[PBEsol+DMFT] Fe2Te (P-3m1), free-standing 2D crystal, 2-layer-thick film: computed band gap = 0.00 eV
[HISS] Au7Zn2Ga2 (Imm2), (010)-oriented surface, film thickness 18.5 Å: computed band gap = 0.00 eV
[HSE] Nb4CrN5 (I4/m), (100) surface, 6.9 Å film: computed band gap = 0.00 eV
[GGA-PBEsol] D019 MoIr3, (10-10)-oriented surface, film thickness 14.2 Å: computed band gap = 0.00 eV
[HSE] HfRu2Ge (Fm-3m), (110)-oriented surface, film thickness 6.6 Å: computed band gap = 0.00 eV
[HSE] Mo2Ru4CuAl (R-3m), (11-20)-oriented surface, film thickness 6.4 Å: computed band gap = 0.00 eV
[HSE] ordered In0.5Ga0.5As (Amm2), (010)-oriented surface, film thickness 8.2 Å: computed band gap = 0.00 eV; vs measured: In0.5Ga0.5As (alloy): band gap = 0.8 eV (polycrystal, 100 K, direct, n = 5e16 to 2.5e18 cm-3, photoconductivity)
[HSE03] La2Sb (P4/nmm), (101)-oriented surface, film thickness 12.3 Å: computed band gap = 0.00 eV; vs measured: bulk La2Sb (I4/mmm): band gap = 0 eV (a metal, no gap)
[vdW-DF-C09] Tl2LiAgBr2Cl2 (Pmm2): computed band gap = 1.72 eV
[PBEsol+D3] GaAl2BN4 (I-4): computed band gap = 3.02 eV
[HSE] Heusler TaCo2Ga, (110)-oriented surface, film thickness 8.3 Å: computed band gap = 0.00 eV
[HSE] Mg2CdS3 (Fdd2), (010)-oriented surface, film thickness 6.0 Å: computed band gap = 3.61 eV
[GGA-PBEsol] RbLi2F3 (I4/mmm): computed band gap = 7.10 eV
[HSE] AuAg5 (P4/mmm), (101)-oriented surface, film thickness 11.2 Å: computed band gap = 0.00 eV
[HSE] lanthanum fluoride selenide (P6_3/mmc), (11-20)-oriented surface, film thickness 8.4 Å: computed band gap = 3.01 eV; vs measured: bulk LaSeF (P63/mmc): band gap = 2.81 eV (powder, diffuse reflectance)
[PBEsol+SOC] MgTbNi (Cmcm): computed band gap = 0.00 eV
[HSEsol] Cs2Tl3Cl5 (C2/m), (010)-oriented surface, film thickness 6.8 Å: computed band gap = 3.75 eV
[PBEsol+SOC] SrLaCoH6 (F-43m): computed band gap = 0.00 eV
[r²SCAN] Fe3Ni8 (C2/m), (001)-oriented surface, film thickness 8.6 Å: computed band gap = 0.00 eV
[HSE] Hf2Nb2CN2 (Imm2), (010)-oriented surface, film thickness 11.2 Å: computed band gap = 0.00 eV
[r²SCAN] Au5Ag2 (C2/c), (001)-oriented surface, film thickness 3.7 Å: computed band gap = 0.00 eV
[r²SCAN] Hf6AgSb2 (P-62m): computed band gap = 0.00 eV
[HSE] TiGeO4 (I-4m2): computed band gap = 4.13 eV
[HISS] CoRhF6 (R-3), (11-20)-oriented surface, film thickness 12.4 Å: computed band gap = 2.19 eV